First-principles data

Task: estimate the r2SCAN result for orthorhombic Ba₂In₂O₅ (No. 61).
Answer: D_calc 5.90 g/cm³, energy above the lowest-energy combination of other phases 68 meV per atom and E_coh 4.82 eV per atom

Q: What does r2SCAN give for monoclinic Pd₅Pt₅Cu₂ (No. 12)?
A: The modulus of elasticity in shear is 65 GPa and the Young modulus is 177 GPa.

Task: estimate the HSE06+D3 result for trigonal CdGe₂I₆ (No. 162).
Answer: V/N 34.0 A^3/atom

Task: estimate the AMSET (on HSE06's bands) result for InGeSe (R-3m) (wavelength: 850, thickness: 600, diameter: 5, bias: 1.2, gap: HSE06, bands: hse06, electron mobility: 270) (remark: with an input set by hand).
Answer: hole drift mobility in the photodiode 317.1 cm²/(V s)

When Ga2AlN3 (alloy, P63mc) is measured, the band gap is 4.09 eV (film, photoluminescence peak).
Q: What does TASK give for orthorhombic Ga₂AlN₃ (No. 44)?
A: The calculated electronic band gap is 3.64 eV.

Task: estimate the r2SCAN+U result for orthorhombic LaMnGaO₅ (No. 55).
Answer: calculated electronic band gap 2.20 eV

Task: estimate the r2SCAN result for cubic ZnMn₂Se₄ (No. 227).
Answer: net magnetization 1.14 Bohr magnetons per atom

Task: estimate the r2SCAN result for orthorhombic Nb₃C (No. 59).
Answer: mean interband contribution to Im ε between 800 and 2500 nm 37.9, mean absorption cross section per unit volume of a small sphere in water at wavelengths from 700 to 1350 nm 4.0 μm² per μm³ and mean absorption cross section per unit volume of a small sphere in water at wavelengths from 400 to 700 nm 10.9 μm² per μm³

Task: estimate the r2SCAN+rVV10 result for orthorhombic MgSn₂O₃ (No. 63).
Answer: V/N 15.9 A^3/atom

Q: What does r2SCAN+U, with HSE06's ε∞ give for monoclinic MgNiGe₂O₆ (No. 15)?
A: The static dielectric constant is 8.0.

Q: What does r2SCAN give for scheelite HoVO₄ (remark: 4f moments left out)?
A: The net magnetization is 0.00 Bohr magnetons per atom.

Task: estimate the r2SCAN+U, with HSE06's ε∞ result for monoclinic Sr₂Cu(OH)₆ (No. 14).
Answer: static dielectric constant 11.2

Q: What does HSE06, of the electrons alone, at long wavelengths give for monoclinic CuTaO₃ (No. 12)?
A: The double refraction is 0.117 and the optical index n is 2.035.

Q: What does r2SCAN+rVV10 give for trigonal BaBPO₅ (No. 154)?
A: The D_calc is 4.24 g/cm³, the energy above the lowest-energy combination of other phases is -27 meV per atom and the E_coh is 6.25 eV per atom.

In the lab, InGaS3 (P61) shows a band gap of 2.73 eV (imaging spectroscopic ellipsometry).
Task: estimate the HSE06 result for hexagonal InGaS₃ (No. 169).
Answer: calculated electronic band gap 3.20 eV

Q: What does r2SCAN's bands fitted to HSE06's (with spin-orbit coupling) give for tetragonal AgZn₂GaTe₄ (No. 121)?
A: The HSE06+SOC band gap of the bands used is 1.63 eV.

Q: What does Boltzmann equation in the hybrid HSE06 give for rhombohedral Ga₃AlO₆ (No. 148)?
A: The off-diagonal share of the phonon thermal conductivity at 300 K calculated with HSE06 is 5.93 %, the κL anisotropy (max/min) at 300 K from the HSE06 phonon BTE is 1.28, the lowest directional lattice thermal conductivity at 300 K from the Boltzmann transport equation with HSE06 is 11.06 W/m-K, the mean relative phonon linewidth at 300 K (HSE06) is 1.7 % and the orientationally averaged κph at T = 300 K from the BTE with HSE06 force constants is 12.09 W/m-K.

Q: What does r2SCAN+rVV10 give for orthorhombic SrSbF₅ (No. 57)?
A: The calculated electronic band gap is 5.22 eV.

Task: estimate the Boltzmann equation in r2SCAN result for tetragonal Cd₃BeS₄ (No. 121).
Answer: r2SCAN BTE coherent share of κ_lat at 300 K 1.42 %, lattice thermal conductivity anisotropy ratio κ_max/κ_min at 300 K (BTE, r2SCAN) 1.12, lattice thermal conductivity along the least conductive direction at 300 K (BTE, r2SCAN) 5.92 W/m-K, ⟨Γ/ω⟩ (phonon BTE, r2SCAN, 300 K) 1.29 %, average lattice thermal conductivity at 300 K from the Boltzmann transport equation with r2SCAN 6.41 W/m-K and average lattice thermal conductivity at 300 K for a grain size of 20 nm (r2SCAN) 1.51 W/m-K

Task: estimate the r2SCAN result for the tetragonal V₅Ge₂B(321) surface (No. 140).
Answer: E_vac − EF 4.10 eV

Q: What does r2SCAN give for trigonal GaGeO₃ (No. 162)?
A: The κL along a at 600 K (BTE, r2SCAN) is 13.09 W/m-K, the κph(600 K) parallel to b from the Peierls–Boltzmann equation at the r²SCAN level is 13.09 W/m-K, the r2SCAN BTE lattice thermal conductivity along c at 600 K is 8.73 W/m-K, the MFP below which phonons contribute 50% of κ_lat at 600 K (r²SCAN, BTE) is 73.8 nm, the Tr(κL)/3 of the isotopically pure material at 600 K (BTE, r2SCAN functional) is 11.74 W/m-K and the 4ph scattering rate Γ_4ph normalised by the total rate for heat-carrying modes at 600 K (BTE with r2SCAN force constants) is 6.0 %.

Task: estimate the r2SCAN result for monoclinic Fe₁₃Ge₂ (No. 12).
Answer: net magnetization 2.22 Bohr magnetons per atom

Measurements on NiFe2O4 (spinel, Fd-3m) find an electronic permittivity of 7 (at 5000 nm, real part at about 5 um, above lattice modes, infrared optical constants).
Task: estimate the HSE06, on the structure from r2SCAN+U result for inverse spinel NiFe2O4 (Imma).
Answer: high-frequency dielectric constant 5.34

Task: estimate the r2SCAN+rVV10 result for the monoclinic TlAgCd₂Se₄(001) surface (No. 8).
Answer: surface energy 0.45 J/m2

Task: estimate the r2SCAN+rVV10 result for monoclinic Mg₂GaPN₄ (No. 7).
Answer: modulus of elasticity in shear 97 GPa and Young modulus 245 GPa

Q: What does Boltzmann equation in PET-MAD, on a structure that the potential relaxed and DFT didn't give for monoclinic Hg₂Ge₂AsP₃ (No. 5) (temperature: 300)?
A: The phonon ⟨Γ/ω⟩ at 300 K (MLIP, BTE) is 1.27 %, the proportion of lattice thermal conductivity due to interband phonon tunnelling at 300 K (Boltzmann transport, machine-learned interatomic potential) is 1.44 %, the fractional four-phonon scattering rate Γ4/Γ_tot of heat-carrying phonons at 300 K from the Boltzmann transport equation (BTE) using an ML interatomic potential is 19.6 % and the cutoff MFP giving half of the total lattice thermal conductivity at 300 K by the BTE with a machine-learned force field is 136.2 nm.

Q: What does r2SCAN+rVV10 give for the monoclinic AgIn₂AsTe₂(010) surface (No. 9)?
A: The surface energy is 0.53 J/m2.

Task: estimate the r2SCAN+U result for tetragonal CsBa₂Cr₂F₁₁ (No. 139).
Answer: incompressibility 43 GPa

Q: What does r2SCAN give for monoclinic Mg₂GeSiN₄ (No. 7)?
A: The incompressibility is 174 GPa.

Q: What does Boltzmann equation in r2SCAN+U, with O's mass set to 64 give for double perovskite La₂NiTiO₆ (temperature: 300, mass of: O, mass: 64.0)?
A: The average phonon linewidth-to-frequency ratio at 300 K from the r2SCAN+U Boltzmann transport equation with the mass of one element modified is 2.10 %, the relative coherence contribution to the lattice thermal conductivity at 300 K (BTE, r2SCAN+U, mass of one element modified) is 15.00 %, the four-phonon scattering fraction for heat-carrying phonons at 300 K (BTE, r2SCAN+U, one element's mass changed) is 8.0 % and the mean free path above which phonons carry half of the heat at 300 K (Boltzmann transport equation, r²SCAN+U, altered mass for one element) is 24.3 nm.

Q: What does r2SCAN give for the (110) surface of Ag4CdIn (F-43m)?
A: The surface energy is 0.64 J/m2.

Q: What does r2SCAN, from the Fermi surface give for tetragonal LiPtPb₄ (No. 140)?
A: The mean plasma energy ħω_p is 4.66 eV.